Relaxed structures from a DFT study of Pb on Si's site in HfSiO4 (I41/amd)

They can include metastable forms and reference structures, such as a clean host or a free molecule. Learned potentials proposed many of the starting structures, and made any amorphous part.

A periodic cell (Hf16O64PbSi15, charge +2), relaxed in HSE06 with forces of up to 0.25 eV/Å left:
96
Lattice="6.5812 -6.5812 5.9708 6.5812 6.5812 5.9708 -6.5812 -6.5812 5.9708" pbc="T T T"
O -1.245 -1.748 2.708
O 1.183 -1.586 2.679
O 1.447 1.335 3.636
Si -0.023 -1.658 3.77
Hf 3.49 1.585 3.871
O 3.262 -2.881 4.125
O 3.328 -0.467 4.167
O 0.006 -2.889 4.824
O -0.04 -0.487 4.898
Hf 0.002 -4.938 5.225
Si 3.253 -1.681 5.222
O 4.448 -4.99 5.542
O -2.185 -4.925 5.623
O 2.049 -4.932 5.622
O 4.613 1.634 5.699
O 2.173 1.634 5.771
O -4.767 -4.999 5.998
O 2.057 -1.682 6.323
O 4.469 -1.596 6.275
Hf 6.518 -1.453 6.57
Si 3.281 -4.96 6.676
Si -3.321 -5.001 6.758
O 6.211 -3.492 6.808
Hf -0.009 -1.662 6.758
Si 3.401 1.633 6.786
Hf 6.531 4.966 6.815
O -0.01 -6.128 7.107
O -0.003 -3.717 7.128
O 6.657 0.517 7.119
O 6.617 2.921 7.149
O 6.058 -6.021 7.633
O 3.206 -6.179 7.742
O -3.178 -6.177 7.841
O -3.449 -3.767 7.847
O 3.354 -3.752 7.762
O 3.365 0.421 7.849
O 3.38 2.85 7.842
Hf -3.3 -8.248 8.201
Hf 3.274 -8.24 8.208
Si 0.061 -4.924 8.193
Pb 7.313 -4.249 8.163
Hf 3.271 -1.661 8.214
Si 6.605 1.702 8.217
O -1.222 -8.164 8.559
O 1.206 -8.14 8.56
O 7.748 -1.848 8.576
O 5.343 -1.541 8.583
O -1.215 -1.587 8.675
O 1.197 -1.583 8.678
O 5.476 -5.419 8.886
O -1.12 -4.87 9.297
O 1.282 -4.907 9.259
O 5.397 1.639 9.299
O 7.806 1.649 9.287
Si -0.008 -8.119 9.617
Hf 3.334 -4.989 9.606
Si 6.521 -1.68 9.668
Hf 3.336 1.631 9.674
Hf 9.855 1.634 9.654
Si -0.005 -1.548 9.773
O 3.292 -7.048 10.103
O 3.302 -2.872 10.083
O 9.909 -2.889 10.122
O 9.807 -0.462 10.084
O 3.202 -9.485 10.152
O 3.231 -0.421 10.158
O 6.515 -3.05 10.544
O -0.001 -9.347 10.636
O -0.007 -6.913 10.712
O 0.007 -2.782 10.822
O 6.601 -0.509 10.774
O -0.036 -0.35 10.908
Hf -0.115 -11.385 11.072
Si 3.263 -8.253 11.2
Hf 0.115 -4.83 11.186
Si 3.259 -1.671 11.192
Si 9.857 -1.668 11.187
Hf 6.705 -5.034 11.295
O 4.585 -4.971 11.49
O 2.155 -4.93 11.565
O 4.504 -1.692 12.229
O 8.628 -1.723 12.235
O 4.475 -8.291 12.298
O 2.044 -8.211 12.271
O 2.06 -1.632 12.304
O 11.059 -1.634 12.287
Si 3.385 -4.944 12.618
Hf 6.567 -1.623 12.681
O 6.63 -6.141 13.142
O 6.631 -3.71 13.075
O 3.341 -6.155 13.713
O 3.351 -3.741 13.711
Hf 3.32 -8.203 14.179
Si 6.634 -4.897 14.178
O 5.381 -4.896 15.205
O 7.816 -4.903 15.294

A periodic cell (Hf16O64PbSi15), relaxed in HSE06 with forces of up to 0.13 eV/Å left:
96
Lattice="6.5812 -6.5812 5.9708 6.5812 6.5812 5.9708 -6.5812 -6.5812 5.9708" pbc="T T T"
O -1.202 -1.58 2.635
O 1.204 -1.584 2.636
Si 0.001 -1.63 3.722
Hf 3.34 1.647 3.796
O 3.287 -2.851 4.144
O 3.316 -0.429 4.149
O 0 -2.856 4.781
O 0 -0.421 4.806
Hf -0.001 -4.941 5.219
Si 3.296 -1.641 5.22
O -4.495 -4.931 5.604
O 4.498 -4.933 5.607
O -2.076 -4.946 5.659
O 2.078 -4.946 5.659
O 4.532 1.639 5.662
O 2.101 1.643 5.782
O 2.083 -1.638 6.289
O 4.507 -1.632 6.292
Hf 6.583 4.831 6.625
O 6.591 -6.315 6.734
Si -3.31 -4.935 6.715
Si 3.311 -4.935 6.715
Hf 0 -1.664 6.686
Hf 6.583 -1.644 6.659
O 6.584 -3.657 6.84
Si 3.343 1.641 6.776
O 0 -6.144 7.105
O 0 -3.735 7.101
O 6.581 0.412 7.147
O 6.581 2.822 7.149
O -3.377 -6.142 7.797
O 3.38 -6.14 7.799
O -3.328 -3.73 7.795
O 3.329 -3.73 7.796
O 3.361 0.422 7.836
O 3.368 2.862 7.835
Hf -3.3 -8.221 8.204
Hf 3.3 -8.222 8.207
Pb 6.573 -5.083 8.212
Si -0.002 -4.938 8.184
Hf 3.3 -1.659 8.207
Si 6.582 1.613 8.227
O -1.22 -8.167 8.583
O 1.221 -8.166 8.583
O -1.22 -1.735 8.565
O 1.22 -1.735 8.565
O 5.374 -1.711 8.621
O 7.79 -1.709 8.621
O -1.206 -4.949 9.264
O 1.203 -4.949 9.263
O 5.377 1.634 9.307
O 7.787 1.634 9.308
Si 0.001 -8.187 9.643
O 5.249 -4.857 9.624
O 7.907 -4.862 9.616
Si 0 -1.71 9.624
Si 6.582 -1.669 9.7
Hf 3.311 1.642 9.722
Hf 9.853 1.641 9.72
Hf 3.234 -4.934 9.773
O 3.298 -9.431 10.114
O 3.266 -7.009 10.12
O 3.259 -2.864 10.123
O 9.903 -2.863 10.123
O 3.286 -0.442 10.117
O 9.879 -0.443 10.118
O 0 -0.459 10.597
O 0 -9.423 10.65
O 0 -2.903 10.741
O 0 -7.001 10.754
O 6.583 -2.837 10.829
O 6.582 -0.43 10.753
Hf 0.003 -11.516 11.056
Si 3.287 -8.222 11.19
Hf 0 -4.966 11.191
Si 3.285 -1.652 11.191
Si 9.879 -1.652 11.192
Hf 6.582 -4.916 11.327
O 2.048 -4.942 11.635
O 4.481 -4.939 11.757
O 2.075 -8.213 12.261
O 4.499 -8.219 12.259
O 2.072 -1.688 12.257
O 11.092 -1.686 12.258
O 4.492 -1.639 12.27
O 8.673 -1.638 12.272
Si 3.238 -4.941 12.749
Hf 6.581 -1.624 12.665
O 6.582 -6.172 13.134
O 6.583 -3.704 13.139
O 3.219 -6.161 13.808
O 3.214 -3.719 13.807
Hf 3.281 -8.242 14.175
Si 6.582 -4.941 14.177
O 5.348 -4.93 15.216
O 7.816 -4.93 15.215

A periodic cell (Hf16O64PbSi15, charge -1, net moment 1 μB), relaxed in HSE06 with forces of up to 0.11 eV/Å left:
96
Lattice="6.5812 -6.5812 5.9708 6.5812 6.5812 5.9708 -6.5812 -6.5812 5.9708" pbc="T T T"
O -1.194 -1.614 2.646
O 1.234 -1.606 2.695
Si -0.002 -1.645 3.742
O 1.418 1.13 3.763
Hf 3.371 1.606 3.855
O 3.423 -0.475 4.139
O 3.312 -2.886 4.175
O 0.002 -2.896 4.785
O -0.114 -0.518 4.904
Hf -0.002 -4.951 5.224
Si 3.296 -1.654 5.225
O 4.433 -5.063 5.546
O -4.52 -4.882 5.662
O -2.085 -4.934 5.658
O 2.055 -4.95 5.666
O 4.554 1.637 5.686
O 2.12 1.723 5.825
O 2.065 -1.639 6.276
O 4.476 -1.529 6.312
Hf 6.558 -1.578 6.598
Si -3.298 -4.951 6.733
Si 3.307 -4.952 6.709
O 6.084 -3.532 6.687
Hf -0.012 -1.687 6.71
Hf 6.592 5.016 6.691
Si 3.364 1.662 6.803
O 6.571 -6.16 6.918
O 0.002 -6.156 7.114
O 0 -3.747 7.123
O 6.587 0.462 7.135
O 6.602 2.886 7.151
O -3.282 -6.176 7.782
O 3.338 -6.144 7.805
O -3.33 -3.76 7.844
O 3.344 -3.717 7.757
O 3.342 0.439 7.859
O 3.401 2.878 7.863
Hf -3.282 -8.23 8.215
Hf 3.326 -8.207 8.212
Si 0.04 -4.955 8.207
Pb 6.98 -4.553 8.211
Hf 3.303 -1.65 8.207
Si 6.578 1.671 8.214
O -1.193 -8.188 8.562
O 1.248 -8.129 8.559
O -1.22 -1.705 8.609
O 1.22 -1.697 8.591
O 5.357 -1.652 8.639
O 7.773 -1.7 8.58
O -1.167 -4.946 9.289
O 1.254 -4.931 9.271
O 5.375 1.633 9.305
O 7.785 1.631 9.299
O 5.372 -4.959 9.504
Si 0.031 -8.168 9.618
Hf 3.386 -4.941 9.734
Si 0.008 -1.682 9.664
Si 6.581 -1.668 9.689
Hf 9.844 1.62 9.708
Hf 3.297 1.65 9.736
O 3.297 -9.433 10.121
O 3.297 -7.015 10.141
O 3.283 -2.861 10.11
O 9.872 -2.886 10.13
O 9.838 -0.476 10.09
O 3.272 -0.432 10.143
O 0.09 -9.415 10.592
O 0.006 -6.98 10.736
O 0.005 -0.446 10.677
O 0.016 -2.866 10.767
O 6.65 -2.89 10.761
O 6.597 -0.455 10.764
Hf -0.06 -11.517 11.118
Si 3.286 -8.234 11.201
Hf 0.051 -4.901 11.198
Si 3.291 -1.66 11.195
Si 9.879 -1.664 11.191
Hf 6.596 -5.012 11.275
O 2.086 -4.934 11.624
O 4.507 -4.946 11.717
O 4.518 -1.68 12.249
O 4.475 -8.277 12.302
O 2.063 -8.243 12.261
O 2.09 -1.668 12.281
O 8.681 -1.653 12.272
O 11.098 -1.654 12.252
Si 3.269 -4.943 12.728
Hf 6.6 -1.655 12.657
O 6.587 -6.179 13.142
O 6.587 -3.716 13.128
O 3.244 -6.172 13.783
O 3.255 -3.731 13.8
Hf 3.282 -8.249 14.18
Si 6.594 -4.939 14.182
O 5.352 -4.948 15.221
O 7.816 -4.947 15.237

A periodic cell (Hf16O64PbSi15, charge -2), relaxed in HSE06 with forces of up to 0.18 eV/Å left:
96
Lattice="6.5812 -6.5812 5.9708 6.5812 6.5812 5.9708 -6.5812 -6.5812 5.9708" pbc="T T T"
O 0.016 -0.032 0.108
O -1.215 -1.719 2.687
O 1.216 -1.711 2.688
Si 0 -1.671 3.759
Hf 3.253 1.669 3.823
O 3.275 -2.843 4.163
O 3.313 -0.429 4.153
O 0.002 -2.884 4.82
O -0.003 -0.439 4.801
Hf 0 -4.972 5.242
Si 3.304 -1.632 5.233
O -4.483 -4.897 5.601
O 4.487 -4.905 5.603
O -2.076 -4.967 5.679
O 2.079 -4.968 5.678
O 4.54 1.63 5.677
O 2.118 1.613 5.797
O 2.085 -1.622 6.284
O 4.507 -1.64 6.314
Si -3.32 -4.933 6.728
Si 3.321 -4.933 6.728
Hf 6.582 -1.804 6.728
Hf 0 -1.676 6.68
Si 3.356 1.631 6.792
Hf 6.584 4.778 6.78
O 6.582 -3.796 6.937
O 0.002 -3.762 7.084
O 6.582 2.714 7.113
O 0.001 -6.162 7.157
O 6.581 0.317 7.171
O -3.404 -6.147 7.805
O 3.405 -6.144 7.809
O -3.302 -3.721 7.793
O 3.302 -3.719 7.791
O 3.404 2.861 7.836
O 3.346 0.416 7.862
Hf -3.287 -8.233 8.221
Hf 3.289 -8.232 8.223
Pb 6.569 -5.557 8.204
Si 0 -4.923 8.21
Hf 3.29 -1.674 8.223
Si 6.582 1.528 8.226
O -1.229 -1.836 8.52
O 1.228 -1.831 8.521
O -1.217 -8.181 8.613
O 1.219 -8.181 8.613
O 5.36 -1.717 8.668
O 7.803 -1.717 8.666
O -1.206 -4.89 9.29
O 1.205 -4.889 9.29
O 5.377 1.611 9.313
O 7.786 1.61 9.314
Si -0.001 -1.554 9.546
O 5.249 -4.665 9.61
O 7.909 -4.683 9.603
Si 0.001 -8.154 9.679
Si 6.582 -1.68 9.725
Hf 3.29 1.658 9.732
Hf 9.874 1.657 9.731
Hf 3.326 -4.911 9.798
O 3.307 -9.424 10.133
O 3.272 -7.009 10.125
O 3.227 -2.841 10.15
O 9.939 -0.435 10.149
O 9.932 -2.843 10.152
O 3.224 -0.433 10.151
O 0.001 -9.344 10.74
O 0 -6.945 10.745
O 0 -2.614 10.788
O 6.582 -0.431 10.77
O 6.587 -2.8 10.889
Hf 0.003 -11.464 11.033
Si 3.278 -8.214 11.203
Hf 0 -4.951 11.171
Si 3.264 -1.644 11.226
Si 9.9 -1.644 11.227
Hf 6.58 -4.869 11.272
O 2.041 -4.951 11.649
O 4.463 -4.971 11.771
O 2.075 -8.222 12.284
O 4.497 -8.206 12.254
O 2.097 -1.727 12.335
O 11.071 -1.718 12.333
O 4.497 -1.623 12.284
O 8.67 -1.621 12.287
Hf 6.582 -1.674 12.705
Si 3.224 -4.951 12.764
O 6.581 -6.181 13.094
O 6.582 -3.756 13.123
O 3.235 -6.167 13.833
O 3.177 -3.721 13.809
Hf 3.291 -8.257 14.192
Si 6.58 -5.025 14.238
O 5.292 -4.643 15.174
O 7.871 -4.649 15.173
O 6.574 -6.56 15.681

A periodic cell (Hf16O64PbSi15, charge +1, net moment 1 μB), relaxed in HSE06 with forces of up to 0.17 eV/Å left:
96
Lattice="6.5812 -6.5812 5.9708 6.5812 6.5812 5.9708 -6.5812 -6.5812 5.9708" pbc="T T T"
O 0.295 0.255 0.822
O 1.239 -1.689 2.633
O -1.168 -1.483 2.609
Si 0.037 -1.615 3.702
Hf 3.347 1.638 3.747
O 3.289 -0.429 4.137
O 3.323 -2.866 4.17
O 0.05 -0.323 4.697
O -0.023 -2.806 4.795
Hf -0.011 -4.931 5.211
Si 3.3 -1.64 5.223
O -4.455 -4.897 5.566
O 4.498 1.631 5.639
O 2.081 -4.96 5.655
O 4.541 -4.966 5.682
O -2.063 -4.918 5.663
O 2.076 1.649 5.676
O 2.074 -1.624 6.278
O 4.506 -1.63 6.304
Hf 6.62 4.804 6.605
Si -3.307 -4.937 6.711
Si 3.288 -4.912 6.717
Hf 0.007 -1.661 6.703
Hf 6.59 -1.708 6.689
Si 3.292 1.645 6.732
O 6.602 -3.732 6.94
O -0.003 -6.14 7.105
O 0.007 -3.728 7.11
O 6.555 2.805 7.14
O 6.567 0.39 7.151
O -3.319 -6.155 7.781
O 3.488 -6.102 7.828
O -3.344 -3.746 7.816
O 3.287 -3.712 7.796
O 3.312 0.437 7.806
O 3.329 2.869 7.793
Pb 5.991 -5.284 8.112
Hf -3.28 -8.232 8.204
Hf 3.307 -8.232 8.205
Si -0.021 -4.938 8.183
Hf 3.301 -1.638 8.206
Si 6.583 1.598 8.223
O -1.2 -8.188 8.595
O 1.237 -8.165 8.6
O -1.22 -1.738 8.578
O 1.214 -1.705 8.566
O 5.371 -1.726 8.642
O 7.795 -1.684 8.614
O -1.222 -4.951 9.268
O 1.18 -4.972 9.267
O 5.376 1.642 9.302
O 7.786 1.642 9.31
O 7.761 -5.005 9.412
Si 0.002 -1.711 9.636
Si 0.014 -8.203 9.663
O 5.174 -4.625 9.685
Si 6.596 -1.664 9.7
Hf 9.864 1.634 9.729
Hf 3.319 1.653 9.704
Hf 3.145 -4.905 9.834
O 3.341 -9.409 10.086
O 3.281 -6.987 10.128
O 9.854 -2.879 10.131
O 3.215 -2.844 10.124
O 9.897 -0.45 10.118
O 3.313 -0.425 10.115
O -0.002 -0.478 10.643
O 0.025 -9.438 10.687
O 0.016 -2.923 10.733
O -0.001 -7.019 10.77
O 6.686 -2.842 10.822
O 6.579 -0.43 10.76
Hf 0.067 -11.514 11.086
Si 3.303 -8.214 11.187
Hf -0.038 -4.995 11.214
Si 9.89 -1.654 11.195
Si 3.307 -1.637 11.19
Hf 6.544 -4.88 11.334
O 2.025 -4.935 11.665
O 4.463 -4.953 11.776
O 2.09 -8.24 12.257
O 4.516 -8.194 12.259
O 2.106 -1.692 12.264
O 4.526 -1.667 12.255
O 11.116 -1.677 12.254
O 8.698 -1.597 12.295
Hf 6.602 -1.615 12.675
Si 3.224 -4.946 12.774
O 6.575 -6.159 13.118
O 6.586 -3.707 13.147
O 3.207 -6.166 13.824
O 3.232 -3.729 13.829
Hf 3.278 -8.241 14.176
Si 6.574 -4.946 14.19
O 5.357 -4.945 15.246
O 7.817 -4.935 15.219

A periodic cell (Hf16O64PbSi15, charge +1, net moment 1 μB), relaxed in HSE06 with forces of up to 0.37 eV/Å left:
96
Lattice="6.5812 -6.5812 5.9708 6.5812 6.5812 5.9708 -6.5812 -6.5812 5.9708" pbc="T T T"
O 0.762 0.205 1.39
O -1.184 -1.62 2.638
O 1.245 -1.776 2.709
Si 0.009 -1.648 3.737
Hf 3.265 1.649 3.781
O 3.329 -2.856 4.163
O 3.306 -0.434 4.155
O -0.049 -2.848 4.828
O 0.019 -0.445 4.814
Si 3.307 -1.641 5.23
Hf -0.025 -4.89 5.275
O -2.144 -4.915 5.644
O 4.516 -4.871 5.599
O -4.611 -4.898 5.667
O 2.077 -4.905 5.653
O 2.096 1.642 5.709
O 4.526 1.657 5.661
O 2.097 -1.652 6.307
O 4.53 -1.621 6.307
Si -3.354 -4.93 6.726
Si 3.306 -4.916 6.709
Hf -0.002 -1.632 6.697
Hf 6.582 -1.404 6.671
Si 3.318 1.656 6.746
Hf 6.579 4.862 6.711
O 6.103 -6.092 6.971
O -0.02 -3.707 7.134
O 6.579 0.518 7.14
O 6.565 2.877 7.129
O -0.015 -6.13 7.154
O -3.288 -6.147 7.793
O 3.312 -6.136 7.773
O -3.389 -3.706 7.79
O 3.381 -3.702 7.781
O 3.331 0.443 7.825
O 3.323 2.869 7.822
Pb 6.58 -4.019 8.046
Hf -3.279 -8.227 8.222
Hf 3.3 -8.207 8.21
Si -0.006 -4.913 8.219
Hf 3.269 -1.63 8.22
Si 6.568 1.712 8.243
O -1.201 -8.248 8.64
O 1.218 -8.241 8.644
O 1.213 -1.653 8.606
O -1.21 -1.627 8.621
O 5.387 -1.592 8.625
O 7.776 -1.582 8.623
O -1.215 -4.891 9.291
O 1.216 -4.895 9.276
O 5.358 1.677 9.308
O 7.772 1.688 9.311
O 5.317 -4.899 9.431
O 7.849 -4.871 9.448
Si 0.007 -8.227 9.711
Hf 3.319 -4.931 9.74
Si 0.009 -1.641 9.679
Si 6.582 -1.534 9.735
Hf 3.299 1.663 9.703
Hf 9.828 1.666 9.697
O 3.283 -9.433 10.131
O 3.28 -7.015 10.119
O 3.299 -2.834 10.105
O 9.874 -2.831 10.111
O 3.261 -0.413 10.144
O 9.882 -0.408 10.139
O 6.582 -2.789 10.747
O 0.043 -0.421 10.74
O -0.005 -9.416 10.843
O 0.003 -6.977 10.76
O 0 -2.835 10.772
O 6.576 -0.352 10.808
Hf -0.047 -11.523 10.945
Si 3.279 -8.219 11.201
Hf -0.001 -4.882 11.152
Hf 6.584 -4.939 11.154
Si 3.295 -1.645 11.204
Si 9.869 -1.635 11.201
O 2.055 -4.919 11.625
O 4.486 -4.949 11.67
O 2.05 -8.211 12.268
O 4.479 -8.212 12.291
O 2.089 -1.717 12.278
O 11.084 -1.68 12.266
O 4.512 -1.631 12.276
O 8.658 -1.624 12.28
Si 3.262 -4.933 12.709
Hf 6.583 -1.624 12.696
O 6.586 -6.156 13.076
O 6.578 -3.697 13.052
O 3.227 -6.144 13.788
O 3.273 -3.726 13.791
Si 6.58 -4.917 14.087
Hf 3.311 -8.213 14.197
O 5.366 -4.923 15.175
O 7.778 -4.9 15.19

A periodic cell (Hf16O64PbSi15, charge +4), relaxed in DD-RSH-CAM with forces of up to 0.21 eV/Å left:
96
Lattice="6.5812 -6.5812 5.9708 6.5812 6.5812 5.9708 -6.5812 -6.5812 5.9708" pbc="T T T"
O 1.199 -1.62 2.605
O -1.17 -1.419 2.65
Si 0.062 -1.611 3.748
Hf 3.449 1.531 3.89
O 3.278 -2.894 4.124
O 3.296 -0.499 4.161
O -0.021 -2.861 4.742
O 0.032 -0.452 4.862
Hf 0.02 -4.925 5.205
Si 3.244 -1.706 5.214
O 4.485 -5.032 5.61
O -2.194 -4.941 5.586
O 2.075 -4.915 5.62
O 2.175 1.64 5.741
O 4.583 1.604 5.686
O -4.78 -5.005 6.075
O 2.058 -1.706 6.309
O 4.451 -1.631 6.267
Hf 6.465 -1.503 6.546
Si -3.288 -5.046 6.733
Si 3.277 -4.956 6.698
Hf 0.003 -1.641 6.737
Hf 6.614 4.789 6.686
Si 3.383 1.639 6.772
O 6.223 -3.626 6.882
O -0.025 -6.112 7.093
O -0.039 -3.71 7.1
O 6.651 0.46 7.098
O 6.585 2.842 7.143
O -3.17 -6.181 7.839
O 3.182 -6.15 7.783
O -3.377 -3.761 7.795
O 3.345 -3.763 7.793
O 3.353 0.433 7.827
O 3.408 2.856 7.818
Pb 7.671 -3.931 8.111
Hf -3.269 -8.265 8.184
Hf 3.234 -8.218 8.19
Si -0.017 -4.91 8.168
Hf 3.275 -1.662 8.208
Si 6.62 1.62 8.207
O 5.677 -6.097 8.268
O -1.206 -8.182 8.553
O 1.196 -8.153 8.561
O 7.771 -1.823 8.599
O 5.368 -1.554 8.562
O -1.179 -1.58 8.664
O 1.209 -1.593 8.658
O 5.354 -5.394 9.192
O -1.177 -4.888 9.281
O 1.178 -4.903 9.259
O 5.42 1.609 9.278
O 7.813 1.613 9.272
O 7.955 -5.198 9.524
Si -0.012 -8.148 9.613
Hf 3.367 1.635 9.632
Hf 3.156 -4.943 9.678
Si 6.507 -1.662 9.676
Si 0.025 -1.559 9.749
Hf 9.862 1.629 9.672
O 3.272 -9.448 10.109
O 3.255 -7.033 10.119
O 3.297 -2.853 10.082
O 9.898 -2.891 10.102
O 9.856 -0.47 10.089
O 3.255 -0.418 10.138
O 6.523 -3.022 10.537
O -0.014 -9.351 10.659
O -0.029 -6.953 10.704
O 0.025 -2.819 10.781
O 6.605 -0.5 10.767
O 0.002 -0.394 10.906
Hf -0.093 -11.387 11.041
Si 3.264 -8.249 11.196
Hf 0.051 -4.902 11.165
Si 3.295 -1.654 11.171
Si 9.883 -1.682 11.179
Hf 6.7 -4.984 11.302
O 4.542 -4.948 11.517
O 2.109 -4.915 11.588
O 4.517 -1.68 12.22
O 8.662 -1.703 12.239
O 2.047 -8.283 12.271
O 4.481 -8.237 12.282
O 2.093 -1.66 12.263
O 11.089 -1.647 12.275
Si 3.361 -4.929 12.629
Hf 6.576 -1.612 12.669
O 6.634 -6.122 13.133
O 6.643 -3.709 13.078
O 3.324 -6.137 13.716
O 3.33 -3.745 13.721
Hf 3.401 -8.135 14.179
Si 6.638 -4.895 14.173
O 5.396 -4.899 15.208
O 7.819 -4.887 15.29

A periodic cell (Hf16O64PbSi15, charge +4, net moment 2 μB), relaxed in DD-RSH-CAM with forces of up to 0.37 eV/Å left:
96
Lattice="6.5812 -6.5812 5.9708 6.5812 6.5812 5.9708 -6.5812 -6.5812 5.9708" pbc="T T T"
O -1.213 -1.665 2.638
O 1.166 -1.576 2.615
Si -0.014 -1.637 3.733
Hf 3.442 1.525 3.896
O 3.256 -2.894 4.122
O 3.278 -0.499 4.165
O 0.011 -2.854 4.789
O -0.043 -0.429 4.814
Hf 0.024 -4.927 5.212
Si 3.224 -1.709 5.214
O -2.169 -4.958 5.58
O 4.487 -5.01 5.617
O 2.075 -4.932 5.627
O 2.176 1.617 5.743
O 4.583 1.593 5.693
O -4.749 -4.992 6.075
O 2.046 -1.694 6.313
O 4.433 -1.642 6.266
Hf 6.444 -1.507 6.531
Si -3.256 -5.056 6.727
Si 3.273 -4.959 6.7
Hf -0.001 -1.645 6.725
Hf 6.575 4.754 6.728
Si 3.384 1.62 6.777
O 6.247 -3.602 6.869
O -0.03 -6.113 7.099
O -0.045 -3.71 7.117
O 6.646 0.439 7.109
O 6.616 2.804 7.124
O -3.167 -6.177 7.849
O 3.248 -6.159 7.789
O -3.309 -3.755 7.779
O 3.32 -3.773 7.805
O 3.358 0.418 7.832
O 3.386 2.832 7.822
O 5.761 -5.867 8.071
Pb 7.754 -3.848 8.063
Hf -3.289 -8.265 8.185
Hf 3.269 -8.251 8.194
Si -0.025 -4.915 8.175
Hf 3.261 -1.667 8.223
Si 6.627 1.605 8.212
O -1.215 -8.184 8.552
O 1.202 -8.152 8.561
O 7.779 -1.788 8.635
O 5.36 -1.581 8.575
O -1.171 -1.57 8.674
O 1.205 -1.593 8.672
O 5.411 -5.2 8.967
O -1.18 -4.895 9.293
O 1.175 -4.918 9.264
O 5.426 1.616 9.279
O 7.821 1.614 9.275
O 7.934 -5.138 9.509
Si -0.012 -8.151 9.602
Hf 3.374 1.625 9.638
Hf 3.122 -4.952 9.691
Si 6.497 -1.656 9.696
Hf 9.867 1.634 9.672
Si 0.028 -1.559 9.772
O 3.239 -9.472 10.135
O 3.262 -7.044 10.121
O 3.279 -2.864 10.095
O 9.885 -2.889 10.096
O 9.864 -0.463 10.093
O 3.246 -0.428 10.147
O -0.019 -9.357 10.646
O 6.521 -2.989 10.603
O -0.035 -6.959 10.702
O 0.017 -2.828 10.788
O 6.593 -0.484 10.773
O -0.002 -0.393 10.929
Hf -0.084 -11.389 11.045
Si 3.256 -8.259 11.203
Hf 0.049 -4.904 11.174
Si 3.275 -1.662 11.186
Si 9.872 -1.682 11.177
Hf 6.72 -4.973 11.332
O 4.547 -4.946 11.489
O 2.115 -4.932 11.589
O 4.503 -1.676 12.227
O 8.659 -1.7 12.24
O 2.043 -8.294 12.289
O 4.478 -8.237 12.284
O 2.079 -1.667 12.282
O 11.081 -1.655 12.263
Si 3.375 -4.925 12.621
Hf 6.576 -1.615 12.669
O 6.639 -6.129 13.135
O 6.648 -3.718 13.098
O 3.345 -6.129 13.711
O 3.341 -3.744 13.716
Hf 3.423 -8.114 14.187
Si 6.643 -4.908 14.188
O 5.397 -4.911 15.215
O 7.823 -4.909 15.301

A periodic cell (Hf16O64PbSi15, charge +3, net moment 1 μB), relaxed in DD-RSH-CAM with forces of up to 0.18 eV/Å left:
96
Lattice="6.5812 -6.5812 5.9708 6.5812 6.5812 5.9708 -6.5812 -6.5812 5.9708" pbc="T T T"
O -1.201 -1.664 2.635
O 1.175 -1.576 2.617
Si -0.007 -1.639 3.731
Hf 3.466 1.548 3.896
O 3.267 -2.888 4.125
O 3.302 -0.493 4.161
O 0.008 -2.868 4.776
O -0.026 -0.467 4.844
Hf 0.027 -4.926 5.215
Si 3.24 -1.699 5.215
O 4.483 -5.022 5.585
O -2.198 -4.944 5.591
O 2.084 -4.933 5.629
O 4.594 1.606 5.693
O 2.172 1.617 5.756
O -4.788 -5.028 6.077
O 2.059 -1.692 6.313
O 4.451 -1.624 6.262
Hf 6.478 -1.496 6.529
Si -3.291 -5.044 6.738
Si 3.298 -4.965 6.7
Hf -0.001 -1.651 6.722
Hf 6.573 4.786 6.735
O 6.239 -3.561 6.802
Si 3.386 1.625 6.773
O -0.018 -6.116 7.088
O -0.025 -3.718 7.108
O 6.653 0.454 7.114
O 6.622 2.826 7.126
O -3.177 -6.181 7.843
O 3.232 -6.159 7.785
O -3.402 -3.771 7.798
O 3.341 -3.762 7.781
O 3.371 0.421 7.832
O 3.396 2.839 7.819
O 5.805 -5.679 8.147
Pb 7.586 -4.039 8.078
Hf -3.285 -8.261 8.186
Hf 3.28 -8.227 8.194
Si 0.01 -4.921 8.171
Hf 3.27 -1.674 8.214
Si 6.624 1.625 8.21
O -1.209 -8.176 8.538
O 1.206 -8.147 8.543
O 7.759 -1.88 8.609
O 5.359 -1.581 8.581
O -1.188 -1.585 8.664
O 1.199 -1.593 8.664
O 5.379 -5.173 9.247
O -1.158 -4.891 9.279
O 1.208 -4.916 9.254
O 5.422 1.625 9.279
O 7.813 1.623 9.28
Si -0.004 -8.139 9.586
O 7.988 -5.149 9.581
Hf 3.372 1.629 9.632
Hf 3.217 -4.965 9.681
Si 6.512 -1.664 9.685
Hf 9.858 1.628 9.675
Si 0.014 -1.562 9.757
O 3.232 -9.48 10.134
O 3.276 -7.057 10.118
O 3.285 -2.859 10.09
O 9.921 -2.89 10.107
O 9.839 -0.474 10.081
O 3.241 -0.424 10.146
O -0.007 -9.354 10.612
O -0.023 -6.951 10.691
O 6.528 -2.952 10.652
O 6.611 -0.474 10.75
O 0.013 -2.817 10.789
O -0.013 -0.39 10.909
Hf -0.099 -11.386 11.019
Si 3.259 -8.265 11.198
Hf 0.074 -4.89 11.159
Si 3.274 -1.66 11.181
Si 9.879 -1.678 11.176
Hf 6.673 -4.99 11.278
O 4.538 -4.95 11.547
O 2.119 -4.938 11.585
O 4.498 -1.674 12.225
O 8.667 -1.702 12.234
O 2.044 -8.262 12.271
O 4.47 -8.27 12.289
O 2.077 -1.661 12.278
O 11.085 -1.641 12.262
Si 3.349 -4.939 12.644
Hf 6.582 -1.63 12.644
O 6.628 -6.138 13.119
O 6.641 -3.719 13.083
O 3.313 -6.148 13.726
O 3.314 -3.752 13.732
Hf 3.376 -8.167 14.18
Si 6.64 -4.913 14.159
O 5.393 -4.914 15.19
O 7.818 -4.916 15.279
